{"compound": "MgAg2ZrSe4", "space_group": "I-4", "method": "r²SCAN+D3(BJ)", "calculated lowest direct band-gap energy E_dir [eV]": 2.343}
{"compound": "ilmenite cadmium metastannate", "space_group": "R-3", "system": "uniaxial strain ∥ [1-100]: +1.2%", "method": "r²SCAN", "remark": "doubtful", "hole conductivity effective mass (directional harmonic mean) [m₀]": 2.858}
{"compound": "Sn7S5Se2", "space_group": "R-3m", "method": "GGA-PBEsol", "ΔEf [eV per atom]": -0.45}
{"compound": "MnCo4Pd", "space_group": "P3m1", "method": "OFR2", "magnetic moment per atom [Bohr magnetons per atom]": 1.66}
{"compound": "As8Te3", "space_group": "R-3m", "system": "-3% biaxial strain in the (0001) plane", "method": "rev-vdW-DF2", "cell volume per atom [Å³/atom]": 23.9}
{"compound": "EuAuP", "space_group": "I-4m2", "method": "GGA-PBEsol", "compression modulus [GPa]": 85}
{"compound": "Bi", "space_group": "P63/mmc", "method": "GGA-PBEsol", "N(E) within ~0.2 eV of EF [states/eV per atom]": 0.606, "average electron speed at the Fermi level [10⁵ m/s]": 12.43, "ΔE relative to Pnma [meV atom⁻¹]": 49.79}
{"compound": "In4NPBi2", "space_group": "P3m1", "method": "GGA-PBEsol", "cell volume per atom [Å³/atom]": 25.9}
{"compound": "MnCo2Zn3", "space_group": "Cmmm", "method": "r²SCAN", "N(E) within ~0.2 eV of EF [states/eV per atom]": 0.484, "spin polarization near the Fermi level [%]": -50.01, "largest local spin magnetic moment μ_spin [Bohr magnetons]": 3.452}
{"compound": "ordered TiCo2Ga0.5Al0.5", "space_group": "P4/mmm", "system": "P4/mmm atomic arrangement with 67% mixed pairs", "method": "r²SCAN", "cell volume per atom [Å³/atom]": 12.3}
{"compound": "Co4Ni5", "space_group": "I4/mmm", "method": "SevenNet-0 (machine-learned potential)", "ΔEf [eV per atom]": 0.03}
{"compound": "ordered Na0.5Li0.5BaNb2O6", "space_group": "I4/mmm", "system": "pressurized to 3 GPa", "method": "r²SCAN", "N(E) within ~0.4 eV of EF [states/eV per atom]": 0.177}
{"compound": "ScMo2B6", "space_group": "P6/mmm", "method": "HSE12", "compression modulus [GPa]": 292}
{"compound": "Ag2CdSiSTe3", "space_group": "Cm", "method": "HSE", "calculated E_gap [eV]": 1.15}
{"compound": "UIrSi2", "space_group": "Immm", "method": "DFT-LDA", "magnetic moment per atom [Bohr magnetons per atom]": 0.33}
{"compound": "manganese perrhenate", "space_group": "P-3m1", "system": "+1.5% equibiaxial strain in (0001)", "method": "HSE", "remark": "not the ground state", "calculated E_gap [eV]": 3.57}
{"compound": "BaPdSn2", "space_group": "C2/c", "method": "AM05", "remark": "doubtful: it includes the strain energy of another functional's geometry", "ΔE relative to Cmcm [meV atom⁻¹]": 80.54}
{"compound": "C4H8N2O2Se", "space_group": "P-1", "method": "DFT-LDA", "calculated E_gap [eV]": 2.39}
{"compound": "CrBrI2", "space_group": "Ama2", "method": "rVV10", "remark": "not the ground state", "ΔEf [eV per atom]": -0.84}
{"compound": "Ba3IrO5", "space_group": "Immm", "method": "MACE-MPA-0 (machine-learned potential)", "cell volume per atom [Å³/atom]": 17.3}
{"compound": "ordered W0.5Mo0.5S1.5Se0.5", "system": "two-dimensional structure, uniaxially strained in-plane by -2%, normal to a shortest lattice vector", "method": "mTASK", "calculated E_gap [eV]": 1.99}
{"compound": "Pb6S2SeTe3", "space_group": "Pmmm", "method": "HSE", "cell volume per atom [Å³/atom]": 31.3}
{"compound": "TiIrRhIn", "space_group": "I-4m2", "method": "PET-MAD-S 1.6 (machine-learned potential)", "ΔEf [eV per atom]": -0.73}
{"compound": "Na2ZnBr4", "space_group": "Cmmm", "system": "(001) in-plane biaxial strain of +2%, no out-of-plane cell relaxation", "method": "HSEsol", "calculated lowest direct band-gap energy E_dir [eV]": 4.344}
{"compound": "ZrMoSi", "space_group": "Pnma", "system": "-2% equibiaxial strain in (100)", "method": "r²SCAN", "N(E) within ~0.4 eV of EF [states/eV per atom]": 0.423, "strain energy [meV atom⁻¹]": 14.59, "direction-averaged in-plane stress σip (positive for tension) [GPa]": -7.025}
{"compound": "TiPtSe2Te2", "space_group": "P3m1", "method": "r²SCAN+D3(BJ)", "lattice parameter along the a axis [Å]": 3.780, "c lattice constant [Å]": 11.93, "mass density [g/cc]": 7.380, "nearest-neighbor distance averaged over all atoms [Å]": 2.608}
{"compound": "Zr2HfS2Se4", "space_group": "P3m1", "system": "(0001) in-plane biaxial strain of +1.5%, no out-of-plane cell relaxation", "method": "PBEsol0", "calculated E_gap [eV]": 1.81}
{"compound": "rock-salt titanium monocarbide", "method": "PET-MAD-S 1.6 (machine-learned potential)", "cell volume per atom [Å³/atom]": 10.3, "experiment": "volume 10.13 Å³/atom (diffraction)"}
{"compound": "BaPd2AsSb", "space_group": "I4/mmm", "method": "GGA-PBEsol", "N(E) within ~0.2 eV of EF [states/eV per atom]": 0.462}
{"compound": "Mn3Si", "space_group": "Fm-3m", "system": "+0.5% biaxial strain in the (001) plane", "method": "DFT-LDA", "magnetic moment per atom [Bohr magnetons per atom]": 0.32}
{"compound": "L21 MnCo2Si", "system": "+2.4% equibiaxial strain in (001)", "method": "GGA-PBEsol", "calculated E_gap [eV]": 0.00, "experiment": "unstrained MnCo2Si (full-Heusler, Fm-3m): band gap 0 eV (metallic, no gap)"}
{"compound": "tin antimonide", "space_group": "Pmna", "method": "r²SCAN", "N(E) within ~0.4 eV of EF [states/eV per atom]": 0.462}